zinc-blende ZnS: theory against experiment

Density
- calculated, r2SCAN+rVV10: 4.18 g/cm³
- calculated, DFT-PBEsol: 4.211 g/cm³
- calculated, DFT-r2SCAN: 4.13 g/cm³
- calculated, optB86b-vdW: 4.1 g/cm³
- calculated, DFT-PBE: 4.009 g/cm³
- calculated, HSE06+D3: 4.2 g/cm³
- calculated, PBE+D3(BJ): 4.162 g/cm³
- calculated, HSEsol: 4.19 g/cm³
- calculated, r2SCANh: 4.13 g/cm³
- calculated, DFT-HSE06: 4.05 g/cm³
- lab: 4.09 g/cm³ (sphalerite)
- lab: 4.1 g/cm³ (zinc blende, average for mineral)
- lab: 4 g/cm³ (sphalerite, natural, 1.18 wt% Fe)
- lab: 4.102 g/cm³ (sphalerite, 293 K)

Debye temperature
- calculated, PET-OMat-S (machine-learned potential): 353.2 K
- calculated, PET-OMAD-S (machine-learned potential): 349.6 K
- calculated, DFT-HSE06: 359 K
- calculated, HSEsol: 363 K
- calculated, DFT-r2SCAN: 363 K
- calculated, PBEsol+D3(BJ): 304.2 K
- calculated, rVV10: 342 K
- calculated, r2SCAN0: 366 K
- calculated, SCAN: 363 K
- calculated, DFT (LDA): 366.6 K
- calculated, PBEsol+D3: 378.6 K
- calculated, PBE0: 361 K
- calculated, MACE-MPA-0 (machine-learned potential): 340.1 K
- calculated, vdW-DF2: 334 K
- lab: 346 K (from elastic constants, from measured elastic constants)
- lab: 315 K (cubic, 300 K)
- lab: 350 K (zinc blende, from elastic constants)

Longitudinal speed of sound
- calculated, DFT (LDA): 5.601 km/s
- calculated, PET-MAD-S 1.6 (machine-learned potential): 5.407 km/s
- calculated, RPBE: 5.2 km/s
- calculated, DFT-PBEsol: 5.461 km/s
- calculated, r2SCAN+D3: 5.55 km/s
- calculated, DFT-r2SCAN: 5.55 km/s
- calculated, SevenNet-0 (machine-learned potential): 5.334 km/s
- calculated, DFT-PBE: 5.33 km/s
- calculated, r2SCAN+D4: 5.54 km/s
- calculated, vdW-DF3-opt2: 5.37 km/s
- calculated, PBEsol+D3(BJ): 5.253 km/s
- calculated, BEEF-vdW: 5.28 km/s
- calculated, PET-OMAD-S (machine-learned potential): 5.343 km/s
- calculated, optB88-vdW: 5.3 km/s
- lab: 5.51 km/s (β)
- lab: 5.38 km/s (sphalerite, isotropic polycrystalline average)
- lab: 5.398 km/s (295 K, Voigt-Reuss-Hill average of measured elastic constants)

C44
- calculated, SCAN: 50.2 GPa
- calculated, CHGNet 0.3.0 (machine-learned potential): 20.18 GPa
- calculated, PBE0: 48.8 GPa
- calculated, DFT-r2SCAN: 50.1 GPa
- calculated, r2SCAN+D3: 50.5 GPa
- calculated, DFT-PBE: 45.71 GPa
- calculated, BEEF-vdW: 45.7 GPa
- calculated, DFT-HSE06: 48.5 GPa
- calculated, DFT-PBEsol: 48.4 GPa
- calculated, PW91: 46.5 GPa
- calculated, rVV10: 44.9 GPa
- calculated, rev-vdW-DF2: 46.4 GPa
- calculated, r2SCAN0: 50.8 GPa
- calculated, OFR2: 47.7 GPa
- lab: 44.8 GPa (zincblende)

Volume
- calculated, mBEEF: 19.98 Å³/atom
- calculated, PET-OMat (a learned potential that was trained on PBE), at its own relaxed structure and not DFT's: 20.21 Å³/atom
- calculated, BLYP: 21.28 Å³/atom
- calculated, r2SCANh: 19.58 Å³/atom
- calculated, r2SCAN0: 19.6 Å³/atom
- calculated, RPBE+D3: 19.58 Å³/atom
- calculated, DFT-PBE: 20.18 Å³/atom
- calculated, PBE0: 19.91 Å³/atom
- calculated, HSEsol: 19.31 Å³/atom
- calculated, r2SCAN+D3(BJ)-ATM+SOC: 19.35 Å³/atom
- calculated, OFR2: 19.22 Å³/atom
- calculated, DFT-r2SCAN: 19.56 Å³/atom
- calculated, DFT-HSE06: 19.96 Å³/atom
- calculated, AM05: 19.4 Å³/atom
- lab: 19.78 Å³/atom (diffraction)
- lab: 20.51 Å³/atom (diffraction)
- lab: 19.09 Å³/atom (diffraction)
- lab: 19.84 Å³/atom (diffraction)

Pressure slope of the gap
- calculated, DFT-r2SCAN: 58.7 meV/GPa
- lab: 57 meV/GPa (β)

Lattice thermal conductivity at 300 K
- calculated, DFT-PBEsol: 41.39 W/(m K)
- calculated, Boltzmann equation in PBEsol: 40.9 W/(m K)
- calculated, Boltzmann equation in the hybrid HSE06: 35.5 W/(m K)
- calculated, PET-OMat-S (machine-learned potential): 33.93 W/(m K)
- calculated, PET-OMAD-S+D3(BJ) (machine-learned potential): 45.56 W/(m K)
- calculated, Boltzmann equation in r2SCAN+rVV10: 38.6 W/(m K)
- calculated, PET-MAD-S 1.6 (machine-learned potential): 44.78 W/(m K)
- calculated, Slack's formula on r2SCAN's elastic constants: 12.7 W/(m K)
- calculated, Boltzmann equation in r2SCAN: 36 W/(m K)
- calculated, PET-OMAD-S (machine-learned potential): 44.22 W/(m K)
- calculated, Boltzmann equation in the hybrid HSE06, by the Boltzmann equation in HSE06: 35.39 W/(m K)
- calculated, PET-OMat-S+D3(BJ) (machine-learned potential): 42.58 W/(m K)
- calculated, DFT-r2SCAN: 35.34 W/(m K)
- calculated, Boltzmann equation in PET-MAD, on a structure that the potential relaxed and DFT didn't, by the Boltzmann equation in a learned potential: 43.85 W/(m K)
- lab: 27 W/(m K) (thermal conductivity, 300 K)

Electronic dielectric constant
- calculated, revPBE: 5.84
- calculated, r2SCAN shifted to the HSE06 gap: 5.22
- calculated, DFT-r2SCAN: 5.43
- calculated, PBE+U+D3(BJ): 5.755
- calculated, DFT (LDA): 6.16
- calculated, DFT-PBEsol: 6.067
- calculated, DFT-HSE06: 5.13
- calculated, PBEsol+D3(BJ): 6.091
- calculated, DFT-PBE: 5.928
- calculated, revPBE+D3: 5.81
- calculated, PBEsol+U+D3(BJ)-ATM: 5.834
- calculated, r2SCAN with independent particles and r2SCAN's gap, on the r2SCAN structure: 5.63
- calculated, r2SCANh: 5.19
- calculated, PBE0: 5.11
- lab: 5.2 (sphalerite)

Static dielectric constant
- calculated, BLYP: 10.1
- calculated, r2SCANh: 8.27
- calculated, PBE+D3: 8.9
- calculated, HSEsol: 8.1
- calculated, DFT-PBEsol: 8.979
- calculated, r2SCAN+D4: 8.397
- calculated, DFT-r2SCAN: 8.52
- calculated, PBE+U+D3(BJ): 8.689
- calculated, DFT-PBE: 9.401
- calculated, r2SCAN0: 7.95
- calculated, DFT (LDA): 8.82
- calculated, PBE0: 8.3
- calculated, r2SCAN+rVV10: 8.39
- calculated, DFT-HSE06: 8.3
- lab: 8.9 (300 K, oscillator fit to infrared reflectivity)

Grüneisen parameter at 300 K
- calculated, PET-OMAD-S (machine-learned potential): 0.735
- calculated, r2SCAN+rVV10, quasi-harmonic to first order: 0.82
- calculated, DFT-PBEsol: 0.799
- calculated, DFT (LDA): 0.75
- calculated, PBEsol, quasi-harmonic to first order: 0.83
- calculated, first-order quasi-harmonic phonons in HSE06 (with r2SCAN's k-mesh correction): 0.85
- calculated, DFT-r2SCAN: 0.87
- calculated, r2SCAN, quasi-harmonic to first order: 0.87
- calculated, DFT-PBE: 0.864
- lab: -0.14 (zincblende, low-temperature limit, from thermal expansion)